DFT results

When thallium silver vanadium sulfide (TlAg2VS4) (I-42m) is calculated with r²SCAN shifted to the HSE06 gap, the calculated excess of the optical onset over the energy gap is 0.00 eV, the absorption threshold for vertical transitions at α = 10 μm⁻¹ is 1.21 eV, the direct absorption coefficient at 589 nm is 21 per μm and the limiting efficiency of a 0.5-micrometre-thick solar cell based on the direct absorption spectrum is 26.0 %.

When Pr2Fe2O3S2 (I4/mmm) is calculated with DFT-r2SCAN, the iron electric field gradient (Vzz) is 8.36 ×10²¹ V/m², the EFG asymmetry (Fe) is 0.14, the sulfur electric field gradient (Vzz) is -3.66 ×10²¹ V/m², the EFG asymmetry (S) is 0.00, the S quadrupolar coupling constant CQ (absolute value) is 6.15 MHz and the highest nuclear quadrupole resonance frequency of sulfur is 3.07 MHz.

We ran DFT-r2SCAN on RbGeH3 (P2_1/m) and found that its average QTAIM charge of Rb is 0.83 e, its average QTAIM charge of Ge is 0.54 e and its average QTAIM charge of H is -0.46 e.

We ran DFT-r2SCAN on Pd5Au4Al4 (I4/m) and found that its Pd 4d electron count per atom (filled states) is 9.4, its palladium 4d band centre (filled states only, Fermi level at zero) is -3.39 eV, its Au 5d electron count per atom (filled states) is 9.6, its gold 5d band centre (filled states only, Fermi level at zero) is -5.33 eV, its Al 3p electron count per atom (filled states) is 2.2 and its aluminum 3p band centre (filled states only, Fermi level at zero) is -4.42 eV.

We ran r²SCAN+rVV10 on Ba2GeTe2S2 (P2_1/m) and found that its S quadrupolar coupling constant CQ (absolute value) is 22.2 MHz and its highest nuclear quadrupole resonance frequency of sulfur is 11.1 MHz.

We ran DFT-HSE06 on SrS2 (Immm) and found that its calculated band gap is 1.6 eV. In experiments on SrS2 (C2/c), the band gap is 2.47 eV (nanostructure, diffuse reflectance).

When Zr4In2CO (P-3m1) is calculated with DFT-r2SCAN (remark: metallic, and in good metals electrons carry most of the heat), the electronic contribution to the thermal conductivity (WF law, PBEsol, 300 K) is 12 W/mK, the bulk-to-shear modulus ratio is 1.89, the speed of sound (longitudinal) is 5.57 km s⁻¹, the sound velocity vT (shear mode) is 3.10 km s⁻¹, the average sound velocity is 3.45 km s⁻¹, the θD is 393 K and the minimum lattice thermal conductivity is 0.96 W/mK.

We ran DFT-r2SCAN on Np-237 Mossbauer data on lithium neptunium plutonium sulfide (Li2NpPuS4) (P2/m) and found that its Np isomer shift δ (vs. NpAl2) is 20 mm/s.

We ran r²SCAN+rVV10 on Rb2LiAsS4 (Fddd) and found that its hole effective mass along a is 1.3 m_0, its hole effective mass along the b axis is 1.8 m_0 and its effective hole mass along the crystallographic c axis is 3.2 m_0.

When Sc14HfNb intermetallic (Amm2) is calculated with DFT-r2SCAN, the cell volume per atom is 24 Å³/atom.

We ran DFT-HSE06 on K5Pa3Se8 (R-3m) and found that its calculated direct gap Eg^dir is 0.44 eV.

When Y6BiAs2Te3 (C2/m) is calculated with r²SCAN+rVV10, the As quadrupolar coupling constant CQ (absolute value) is 9.85 MHz and the highest nuclear quadrupole resonance frequency of arsenic is 5.13 MHz.

When FeCo5 intermetallic (P4/mmm) is calculated with DFT-r2SCAN, the ρλ product along the least favorable axis is 10.2 ×10⁻¹⁶ Ω m² and the charge-current spin polarization Pj is 53 %.

We ran DFT-r2SCAN on yttrium cobalt germanide (Y4Co3Ge8) (Pmm2) and found that its modulus of elasticity in shear is 50.3 GPa, its elastic modulus is 129 GPa, its Poisson's ratio ν is 0.29, its theoretical density is 6.75 g/cm³, its incompressibility K is 101 GPa and its universal anisotropy is 0.10.

When C2H2AgN7O4 (P2_12_12_1) is calculated with r²SCAN+rVV10, the mean Bader atomic volume of silver is 20.6 Å³, the mean Bader atomic volume of carbon is 10.0 Å³, the mean Bader atomic volume of oxygen is 14.8 Å³, the mean Bader atomic volume of nitrogen is 9.3 Å³ and the mean Bader atomic volume of hydrogen is 4.5 Å³.

When CaY2PtO6 (P21/c) is calculated with DFT-r2SCAN, the elastic stiffness constant C11 is 243 GPa, the elastic stiffness constant C12 is 131 GPa, the elastic stiffness constant C13 is 99.6 GPa, the elastic stiffness constant C22 is 276 GPa, the elastic stiffness constant C23 is 114 GPa and the elastic stiffness constant C33 is 189 GPa.

We ran DFT-r2SCAN on strontium magnesium fluoride (Sr4Mg3F14) (P-62m) and found that its VB1–VB2 splitting is 0.00 eV.

We ran DFT-r2SCAN on Sr2BiSbO6 (P2_1/c) and found that its B0 is 135 GPa.

We ran DFT-r2SCAN on YTiSbO6 (P312) and found that its yttrium electric field gradient (Vzz) is -1.67 ×10²¹ V/m², its EFG asymmetry (Y) is 0.00, its titanium electric field gradient (Vzz) is 1.72 ×10²¹ V/m², its EFG asymmetry (Ti) is 0.00, its Ti quadrupolar coupling constant CQ (absolute value) is 10.3 MHz and its highest nuclear quadrupole resonance frequency of titanium is 2.21 MHz.

We ran DFT-r2SCAN on Y2Ni4InSn3 (P-4m2) and found that its g(EF) is 0.60 per eV per atom.

We ran DFT-r2SCAN on LaSc6Zr2 intermetallic (P-6m2) and found that its number of electrons per f.u. not assigned to any atom is 0.41.

We ran DFT-r2SCAN on Hf3MnCo2 intermetallic (P4/mmm) and found that its calculated band gap is 0.0 eV.

When CaPdGa2 (Cmcm) is calculated with DFT-r2SCAN, the g(EF) is 0.41 per eV per atom.

When sodium barium lanthanum fluoride (NaBa2LaF8) (I-4m2) is calculated with DFT-r2SCAN, the La quadrupolar coupling constant CQ (absolute value) is 5.74 MHz, the highest nuclear quadrupole resonance frequency of lanthanum is 1.23 MHz, the fluorine electric field gradient (Vzz) is 1.30 ×10²¹ V/m² and the EFG asymmetry (F) is 0.18.